KCdCl3 (space group Pm-3m)
functional: DFT (PBE)
Poisson's ratio (Voigt–Reuss–Hill average): 0.322
longitudinal sound velocity vl (polycrystalline): 4.021 km s⁻¹
transverse elastic wave velocity in the polycrystal: 2.062 km s⁻¹
θD from elastic constants: 224.3 K

α-Ge
functional: DFT-LDA
Poisson's ratio (Voigt–Reuss–Hill average): 0.197
hardness (Vickers, empirical estimate): 8.358 GPa
longitudinal sound velocity vl (polycrystalline): 5.155 km s⁻¹
transverse elastic wave velocity in the polycrystal: 3.166 km s⁻¹
θD from elastic constants: 372.2 K
experiment: Poisson's ratio = 0.207 (isotropic average of measured elastic constants), Knoop hardness = 7.65 GPa, longitudinal speed of sound = 5400 m/s (low frequency), transverse speed of sound = 3.26 km/s, Debye temperature = 360 K (diamond, mean value)

ordered Cd0.5Zn0.5Sc2O4 (space group F-43m)
functional: DFT (PBEsol)
Poisson's ratio (Voigt–Reuss–Hill average): 0.320
longitudinal sound velocity vl (polycrystalline): 7.217 km s⁻¹
transverse elastic wave velocity in the polycrystal: 3.716 km s⁻¹
θD from elastic constants: 535.5 K

fcc Ag
functional: DFT (PBEsol)
Poisson's ratio (Voigt–Reuss–Hill average): 0.365
longitudinal sound velocity vl (polycrystalline): 3.914 km s⁻¹
transverse elastic wave velocity in the polycrystal: 1.804 km s⁻¹
θD from elastic constants: 235.4 K
experiment: Poisson's ratio = 0.38 (bulk), longitudinal speed of sound = 3704 m/s, or 3.704 km/s (293 K), transverse speed of sound = 1.6 km/s (isotropic), Debye temperature = 226 K

B2 CsF
functional: PBE+D3(BJ)
Poisson's ratio (Voigt–Reuss–Hill average): 0.349
experiment: CsF (Fm-3m): Poisson's ratio = 0.318 (Voigt-Reuss-Hill average of Haussühl's measured elastic constants)

zinc-blende AlP
functional: r2SCAN meta-GGA
Poisson's ratio (Voigt–Reuss–Hill average): 0.260
hardness (Vickers, empirical estimate): 7.875 GPa
longitudinal sound velocity vl (polycrystalline): 8.268 km s⁻¹
transverse elastic wave velocity in the polycrystal: 4.712 km s⁻¹
θD from elastic constants: 569.8 K
experiment: microindentation hardness = 5.5 GPa, Debye temperature = 687 K (300 K)

HfPtGe (space group F-43m), on the lattice of TiPtGe
functional: DFT (PBEsol)
Poisson's ratio (Voigt–Reuss–Hill average): 0.360
longitudinal sound velocity vl (polycrystalline): 4.980 km s⁻¹
transverse elastic wave velocity in the polycrystal: 2.331 km s⁻¹
θD from elastic constants: 302.4 K

GeSnO3 (space group Pm-3m)
functional: DFT (PBE)
Poisson's ratio (Voigt–Reuss–Hill average): 0.277
longitudinal sound velocity vl (polycrystalline): 6.345 km s⁻¹
transverse elastic wave velocity in the polycrystal: 3.523 km s⁻¹
θD from elastic constants: 490.1 K

VMn (space group Pm-3m)
functional: DFT (PBEsol)
Poisson's ratio (Voigt–Reuss–Hill average): 0.289
longitudinal sound velocity vl (polycrystalline): 7.535 km s⁻¹
transverse elastic wave velocity in the polycrystal: 4.103 km s⁻¹
θD from elastic constants: 605.3 K

TiCo2Hg (space group Fm-3m)
functional: DFT (PBE)
Poisson's ratio (Voigt–Reuss–Hill average): 0.375
longitudinal sound velocity vl (polycrystalline): 4.618 km s⁻¹
transverse elastic wave velocity in the polycrystal: 2.065 km s⁻¹
θD from elastic constants: 288.1 K

B1 CsI
functional: r2SCAN meta-GGA
Poisson's ratio (Voigt–Reuss–Hill average): 0.301
experiment: CsI (CsCl type, Pm-3m): Poisson's ratio = 0.26

CsSnF3 (space group Pm-3m)
functional: DFT-LDA
Poisson's ratio (Voigt–Reuss–Hill average): 0.367
longitudinal sound velocity vl (polycrystalline): 4.026 km s⁻¹
transverse elastic wave velocity in the polycrystal: 1.845 km s⁻¹
θD from elastic constants: 229.4 K

AlF3 (space group Pm-3m)
functional: DFT (PBEsol)
Poisson's ratio (Voigt–Reuss–Hill average): 0.248
longitudinal sound velocity vl (polycrystalline): 8.937 km s⁻¹
transverse elastic wave velocity in the polycrystal: 5.174 km s⁻¹
θD from elastic constants: 752.3 K

zinc-blende GaP (space group F-43m)
functional: RPBE+D3
Poisson's ratio (Voigt–Reuss–Hill average): 0.249
hardness (Vickers, empirical estimate): 7.425 GPa
longitudinal sound velocity vl (polycrystalline): 6.087 km s⁻¹
transverse elastic wave velocity in the polycrystal: 3.519 km s⁻¹
θD from elastic constants: 421.2 K
experiment: Poisson's ratio = 0.244 (isotropic average of measured elastic constants), Knoop hardness = 945 kgf/mm² (zincblende), longitudinal speed of sound = 6.32 km/s (298 K), transverse speed of sound = 3.75 km/s, Debye temperature = 450 K (zincblende, 0 K)

MgCu2-type SrAl2
functional: r2SCAN meta-GGA
Poisson's ratio (Voigt–Reuss–Hill average): 0.186
longitudinal sound velocity vl (polycrystalline): 5.648 km s⁻¹
transverse elastic wave velocity in the polycrystal: 3.510 km s⁻¹
θD from elastic constants: 402.0 K

vacancy-ordered double perovskite Rb2TiCl6
functional: DFT (PBEsol)
Poisson's ratio (Voigt–Reuss–Hill average): 0.272
longitudinal sound velocity vl (polycrystalline): 2.837 km s⁻¹
transverse elastic wave velocity in the polycrystal: 1.587 km s⁻¹
θD from elastic constants: 175.6 K